DFT results

| Formula | Symmetry | Case | Functional | Result | measured |
|---|---|---|---|---|---|
| triclinic NbS₃ | - | - | r2SCAN+rVV10 | theoretical widest gap near the Fermi level 0.465 eV; theoretical gap between filled and empty levels 0.465 eV | band gap = 1.0 eV (photoconduction edge) |
| TaCoNiSi3 | R3m | (11-20) surface, 7.7 Å film | r²SCAN | density of states within about 0.2 eV of the Fermi level 0.353 states/eV per atom | - |